DFT results

PBE+D3(BJ) predicts that AlNbBi$_2$Cl$_2$ (#10) has a mean distance from the Bi site to its 3 nearest neighbours of 2.930 Å.
PET-MAD-S 1.6 (machine-learned potential) gives ZrCuSi$_2$ (#129) (biaxially strained by -1% in the (001) plane) a volume of 15.3 Å³ per atom.
rigid-ion Morse (force field) predicts that ordered Ba$_{0.5}$Ca$_{0.5}$TiO$_3$ (#6) (remark: doubtful) has a bulk modulus of 169 GPa.
DFT-LDA gives TaWMo (Fmm2) a lattice constant a of 3.162 Å, a lattice constant b of 4.510 Å, a lattice constant c of 13.36 Å, a density of 16.06 g/cm³, a mean distance to the nearest neighbour of 2.702 Å and a shortest distance from W to its first shell of neighbours of 2.679 Å.
Experiment gives unstrained BaCoO3 (P-6m2) a volume of 13.11 Å³/atom (diffraction). GGA-PBEsol gives 2H-BaCoO3 (P63/mmc) (+2% biaxial strain in the (0001) plane) a volume of 13.3 Å³ per atom.
GGA-PBEsol gives Nb$_2$VRe (#10) a lowest optical phonon at the zone centre (negative if imaginary) of 156.9 cm⁻¹.
r²SCAN gives In$_5$GaP$_6$ (#6) (remark: doubtful: it includes the strain energy of another functional's geometry) an energy of formation of -0.39 eV per atom.
When Co (P63/mmc) is measured, the volume is 11.07 Å³/atom (diffraction). PW91 predicts that hcp Co (P63/mmc) has a volume of 10.8 Å³ per atom.
GGA-PBEsol predicts that YSc2GaN4 (R3m) (on the lattice of YSc2InN4) has a theoretical smallest direct gap of 1.501 eV.
GGA-PBE gives RuNiAgAl (#216) a volume of 14.1 Å³ per atom.
MACE-MPA-0+D3(BJ) (machine-learned potential) gives ordered WS$_{1.25}$Te$_{0.75}$ (#8) (biaxially strained by -2.4% in the (100) plane) an energy relative to the unstrained cell of 15.38 meV/atom and a mean in-plane stress, positive in tension of -5.121 GPa.
r2SCAN+rVV10 predicts that ordered Sn$_{0.5}$Ge$_{0.25}$Si$_{0.25}$ (#11) (remark: doubtful: it includes the strain energy of another functional's geometry) has an energy of formation of 0.08 eV per atom.
PET-OMAD-S (machine-learned potential) predicts that ordered Hf$_{0.25}$Zr$_{0.25}$Ti$_{0.5}$Si (#6) (uniaxial [010] strain of -1.5%) has a volume of 15.8 Å³ per atom.
MEAM (force field) gives B2 CoAl (Pm-3m) (+0.75% uniaxial strain along [001]) an energy relative to the unstrained cell of 0.410 meV/atom and a uniaxial stress, positive in tension of 1.490 GPa.
SevenNet-l3i5 (machine-learned potential) predicts that a sheet of In2TeSe has a lowest optical phonon at the zone centre (negative if imaginary) of 26.81 cm⁻¹.
PBE0 predicts that zirconium silicate (#65) has a theoretical smallest direct gap of 3.788 eV.
HSE06@PBE predicts that Ba2SrZr2SnO9 (P3m1) (at 16 GPa) has a theoretical band gap of 6.06 eV.
When SiO2 (amorphous) is measured, the electron mass is 0.5 m_e (film, tunnelling effective mass, thermally grown thin oxide, Fowler-Nordheim tunnelling). r²SCAN gives silica (#20) a mean electron mass of 0.55 electron masses.
DFT-LDA predicts that MnNi$_3$ (#221) (in the MnPt$_3$ lattice) has a mean distance to the nearest neighbour of 2.714 Å and a mean distance from the Ni site to its 12 nearest neighbours of 2.714 Å.
DFT-LDA predicts that silver cobalt oxide (#166) (in the NaCoO$_2$ lattice) has an elastic constant C33 of 370.5 GPa, an elastic constant C44 of 8.79 GPa and a Poisson's ratio (Hill average) of 0.457.
GGA-PBE gives a sheet of Ta3Se4S2 a work function of 4.82 eV.
PBE+SOC gives W$_3$GeSi$_5$ (#8) (biaxially strained by +3.6% in the (001) plane) a theoretical band gap of 0.00 eV.
GGA-PBEsol predicts that ordered InAl$_{0.5}$Ga$_{0.5}$Te$_3$ (#1) has a density of 5.460 g/cm³, a mean distance to the nearest neighbour of 2.639 Å, a lattice constant a of 7.398 Å, a lattice constant b of 7.400 Å, a lattice constant c of 8.102 Å and a mean distance from the Te site to its first shell of neighbours of 2.729 Å.
PET-OMAD-S (machine-learned potential) predicts that Au$_2$PbSnTe$_4$ (#82) has a volume of 35.3 Å³ per atom.
vdW-DF-cx predicts that ordered In$_{0.5}$Al$_{0.5}$O (#123) has a theoretical band gap of 0.00 eV.
PBE+U predicts that Sr2CuO2Br (R-3m) has a theoretical smallest direct gap of 3.152 eV.
GGA-PBE predicts that TaGe (#216) (remark: without LO-TO splitting) has a top optical phonon of 233 cm⁻¹.
GGA-PBEsol predicts that a 2D slab of BiSb$_3$Se$_6$ has an ionization potential of 5.63 eV.
GGA-PBE predicts that Ba$_2$TiPbO$_6$ (#123) has a volume of 14.7 Å³ per atom.
r²SCAN gives ZnV2O6 (C2) (+2.25% biaxial strain in the (001) plane, other dimensions held) (remark: doubtful: it includes the strain energy of another functional's geometry) an energy relative to the unstrained cell of 6.088 meV/atom.
GGA-PBEsol gives ordered AlP$_{0.5}$As$_{0.5}$ (#160) (biaxially strained by -1.2% in the (11-20) plane) a strain normal to the (11-20) plane of 0.819 %.
GGA-PBE predicts that SrAl$_2$TiO$_6$ (#44) (biaxially strained by -2% in the (010) plane) has a theoretical band gap of 2.17 eV.